crystal; symmetry; case; method; remark; result; lab value
Cs2CaCu2S4; C2/m; -; r²SCAN+SOC; -; electronic density of states near the Fermi level (within about 0.2 eV) 0.746 states/eV per atom; -
Al5InAs3P3; P3m1; P = 3 GPa; HSE06; -; theoretical bandgap 1.2 eV; -
Ti3HfSi2Ge2; Pm; -; r²SCAN; -; theoretical bandgap 0.0 eV; -
In3Al3Ga4P4Sb6; Cm; P = 3 GPa; HSEsol; -; theoretical Eg^dir 0.696 eV; -
TiVO4; I-4m2; -; SevenNet-l3i5 (machine-learned potential); -; cell volume per atom 12 Å³/atom; -
H2Mn2O3; P-3m1; -; rev-vdW-DF2; not the ground state; bulk modulus 55 GPa; -
VTaNb3N5; Cm; +2% biaxial strain parallel to (001), zero out-of-plane strain; r²SCAN; -; "E(ε) − E(0) 19.53 meV atom⁻¹; average in-plane stress (tensile positive) 14.68 GPa"; -
BiIn5Ag2Ni2; P3m1; P = 1.5 GPa; PBEsol; -; theoretical bandgap 0.0 eV; -
AlRe8Ti3; P3m1; -; PBEsol; -; cell volume per atom 16 Å³/atom; -
Zr3Hf3Y4O18; Cm; P = 7.5 GPa; r²SCAN; doubtful; harmonic mean of the directional hole effective masses 1.297 m₀; -
AgBa2SbO6; I4/m; +2.4% strain applied along the [001] axis; SCAN0; -; theoretical bandgap 3.2 eV; -
Al2CaP2; P63/mmc; -; r²SCAN+D3(BJ); -; electron band mass 0.34 m₀; -
ZrO2; Pnma; -; rigid-ion Morse (force field); -; cell volume per atom 22 Å³/atom; ZrO2 (P21/c): volume = 11.72 Å³/atom (diffraction)
Al7InN8; P-3m1; -; PBEsol; -; "lowest photon energy hν with α ≥ 10 μm⁻¹ 4.881 eV; optical reflectance for 589 nm light 18.57 %; index of refraction n for 589 nm light 2.514; k (589 nm) 0.000; index of refraction n for 193 nm light 3.446; k (193 nm) 1.278"; -
Mg3Sc4Al; P4/mmm; -; r²SCAN; -; enthalpy of formation -0.2 eV per atom; -
PbNi9Fe2; P4/mmm; -; MACE-MPA-0 (machine-learned potential); -; "Voigt–Reuss–Hill shear modulus 79.40 GPa; aggregate Young's modulus Y (VRH) 207.3 GPa; c11 257.3 GPa; c12 139.0 GPa; c13 140.6 GPa; c33 241.1 GPa"; -
InAl5Pd3Ru3; Cmm2; -; LAK; -; electronic density of states near the Fermi level (within about 0.4 eV) 0.216 states/eV per atom; -
SnGePb6; Pmm2; P = 1.5 GPa; LDA; -; theoretical bandgap 0.0 eV; -
Pt3Ru; P4/nmm; -; r²SCAN; -; theoretical bandgap 0.0 eV; -
WB4; Immm; +2.25% shear strain between [100] and [010]; HISS+SOC; -; "electronic density of states near the Fermi level (within about 0.2 eV) 0.055 states/eV per atom; E(ε) − E(0) 4.232 meV atom⁻¹; shear stress τ 7.334 GPa"; -
Y8C2BiPb3; Amm2; -; r²SCAN; -; "mass density 6.984 g/cm³; average nearest-neighbour interatomic distance 2.665 angstrom; unit-cell edge length a 6.823 angstrom; unit cell dimension b 6.822 angstrom; lattice parameter c 16.00 angstrom; ⟨dNN⟩ (Pb site, 9-fold coordination) 3.348 angstrom"; -
GaInSe2; P3m1; -; r²SCAN+D3(BJ); -; enthalpy of formation -0.6 eV per atom; -
FeNi; Pm-3m; -; WC; doubtful: it includes the strain energy of another functional's geometry; total energy with respect to the P42/mmc structure 145.5 meV atom⁻¹; -
La2Cd2Ge; Cmcm; -; PBEsol; -; enthalpy of formation -0.5 eV per atom; -
Cl; Pbca; P = 2 GPa; r²SCAN+D3(BJ); -; cell volume per atom 24 Å³/atom; Cl (Cmce) at ambient pressure: volume = 29.05 Å³/atom (diffraction)
Mg3Cd3S4Se2; P3m1; -1.5% biaxial strain in the (0001) plane; HSE06; -; electron band mass 0.21 m₀; -
PtPdAuGa; P4mm; -; PET-OMAD-S (machine-learned potential); -; "c44 60.00 GPa; Poisson's ratio (Voigt–Reuss–Hill average) 0.382; longitudinal wave velocity of the polycrystalline aggregate 3.928 km/s; isotropic aggregate VS 1.718 km/s; θD from the mean sound velocity 234.1 K"; -
Mn7MgS4Se4; P3m1; -; r²SCAN; not the ground state; enthalpy of formation -1.0 eV per atom; -
AlGaSe2; P-6m2; -; rMGGAC; -; "harmonic mean of the directional hole effective masses 0.589 m₀; median energy of optical excitations 6.151 eV"; -
PuGe2; C2/c; +1.5% strain applied along the [001] axis; r²SCAN; -; magnetic moment per atom 0.0 μB/atom; -
GdO2; P42/mnm; -; PBEsol+U; -; theoretical bandgap 0.0 eV; -
AlGa5B2N8; P3m1; -; HSE06+BSE; -; 589 nm refractive index with excitonic contributions included 2.342; -